DFT results

Br4 Cs1 F2 Rb1 V1 (I-4m2) by WC → largest single-site spin moment (m_max) 0.924 Bohr magnetons
Fe3 O3 S2 Sr2 (Pbam) by DFT-HSE06 → largest single-site spin moment (m_max) 3.597 Bohr magnetons [observed: ordered moment 3.75 μB (for Fe, 2 K, neutron powder diffraction)]
wolframite-type manganese molybdate by DFT-r2SCAN → largest single-site spin moment (m_max) 4.391 Bohr magnetons
Cu1 Mn1 O2 (P-1), +1% biaxial strain in the (001) plane by SCAN → largest single-site spin moment (m_max) 3.676 Bohr magnetons [observed: unstrained Cu1 Mn1 O2 (triclinic low-temperature crednerite (C-1 setting), P-1): ordered moment 3.03 μB (for Mn, 4 K, neutron powder diffraction)]
Ag1 Cs1 S3 U1 (Cmcm) by DFT-HSE06 → largest single-site spin moment (m_max) 1.890 Bohr magnetons
Mn1 O4 Ti1 (P21/c) by LMBJ → largest single-site spin moment (m_max) 2.510 Bohr magnetons
Ba2 Co1 O2 S2 Zn1 (P3m1), on the lattice of Sr2CoZnO2S2 by DFT-PBEsol → largest single-site spin moment (m_max) 2.215 Bohr magnetons
HoSe (I4/mmm), +3% uniaxial strain along [100], other dimensions held by DFT-PBEsol → largest single-site spin moment (m_max) 3.364 Bohr magnetons, uniaxial stress (tension positive) 3.046 GPa
CsYMnCl6 (P-31m) by PBEsol+SOC → largest single-site spin moment (m_max) 4.438 Bohr magnetons, maximum absolute local orbital moment 0.002 Bohr magnetons
VI3 (vanadium triiodide), free-standing 2D crystal by r2SCAN+rVV10 (remark: doubtful: the cells may be in different spin or electronic states, so their differences needn't come from the stated change) → largest single-site spin moment (m_max) 2.113 Bohr magnetons
Mg2MnIBr5 (Cm), spins alternating (010) planes by PBEsol0 → largest single-site spin moment (m_max) 4.549 Bohr magnetons
Ga1 Gd2 Tc1 (P63cm) by PBE+U → largest single-site spin moment (m_max) 6.990 Bohr magnetons
Ge1 Mn1 Se4 (C2/m), spins alternating (110) planes by DFT-HSE06 → largest single-site spin moment (m_max) 3.631 Bohr magnetons
Bi3 Fe1 Mn1 O14 Sb3 (R-3m) by DFT-HSE06 (remark: not the ground state) → largest single-site spin moment (m_max) 4.565 Bohr magnetons
Cs4IrS4 (C2/m) by optB88-vdW (remark: not the ground state) → largest single-site spin moment (m_max) 1.366 Bohr magnetons
Au1 Cr1 Se4 (P2/m), spins 120° spiral by DFT-HSE06 → largest single-site spin moment (m_max) 3.063 Bohr magnetons
Co1 Cu4 Ni5 (P4/mmm), -2.4% uniaxial strain along [100], other dimensions held by DFT-r2SCAN → largest single-site spin moment (m_max) 1.923 Bohr magnetons
Cl6 Ga1 In1 Mn1 (P312), spins alternating (0001) planes by DFT-PBEsol → largest single-site spin moment (m_max) 4.277 Bohr magnetons, total energy relative to the ferromagnetically initialized calculation -1.20 meV per Mn atom
Eu1 Ge2 Pd1 Ru1 (I-4m2) by DFT-r2SCAN → largest single-site spin moment (m_max) 6.451 Bohr magnetons
La1 Mn1 O6 Sb1 (P312), at 6 GPa by DFT-PBEsol → largest single-site spin moment (m_max) 2.672 Bohr magnetons, magnetocrystalline anisotropy energy (MAE, easy axis positive) -0.001 meV/atom, magnetocrystalline anisotropy energy density (positive for an easy axis) -0.007 MJ/m³, orbital moment of the most magnetic element -0.022 Bohr magnetons
Al1 Co1 F6 (R-3), on the lattice of IrAlF6 by DFT-HSE06 → largest single-site spin moment (m_max) 3.357 Bohr magnetons
F6 Li2 Mo1 Na1 (R-3) by DFT-r2SCAN (remark: doubtful: two programs disagree under PBEsol) → largest single-site spin moment (m_max) 2.588 Bohr magnetons
O (oxygen) (P41212), at 2 GPa by rVV10+SOC → largest single-site spin moment (m_max) 0.812 Bohr magnetons, maximum absolute local orbital moment 0.001 Bohr magnetons
S7 Se1 Sn2 V2 (P3m1), on the lattice of Nb2Sn2S7Se by TM → largest single-site spin moment (m_max) 1.205 Bohr magnetons
2H-cuprous chromite, +0.75% biaxial strain in the (0001) plane by TM → largest single-site spin moment (m_max) 2.824 Bohr magnetons [observed: CuCrO2 (R-3m): ordered moment 2.8 μB (for Cr, give or take 0.2, the largest moment of an elliptical helix, at 5 K, by neutron diffraction, on a single crystal)]
Ge1 Ni1 O3 (R-3) by DFT-HSE06 → largest single-site spin moment (m_max) 1.735 Bohr magnetons
Cu1 F6 Li3 (R3) by BEEF-vdW → largest single-site spin moment (m_max) 1.081 Bohr magnetons
Cr1 Nb2 Pt9 (P63/mmc) by DFT-PBE → largest single-site spin moment (m_max) 3.310 Bohr magnetons
Fe2 N1 S3 (Pm) by HSE12s → largest single-site spin moment (m_max) 1.284 Bohr magnetons
MnTe (F-43m), -1.5% biaxial strain in the (111) plane by MS-PBEl → largest single-site spin moment (m_max) 4.443 Bohr magnetons [observed: unstrained MnTe (NiAs type, P63/mmc): ordered moment 5 μB (for Mn)]
Tl3ErV2O8 (P-3m1) by DFT-HSE06 → largest single-site spin moment (m_max) 2.957 Bohr magnetons
FrCrS2 (R-3m), spins up-up-down-down by r2SCANh → largest single-site spin moment (m_max) 2.806 Bohr magnetons, E − E(FM start) 63.56 meV per Cr atom